Ca2Al2O5 in Ima2 / DD-RSH-CAM / calculated largest Eg near the Fermi energy: 7.208 eV / calculated E_LUMO − E_HOMO: 7.208 eV
kesterite-type ZnCu2GeS4 / DFT-HSE06 / calculated largest Eg near the Fermi energy: 1.950 eV / calculated E_LUMO − E_HOMO: 1.950 eV; vs measured: band gap = 2.25 eV (single crystal, spectroscopic ellipsometry at room temperature)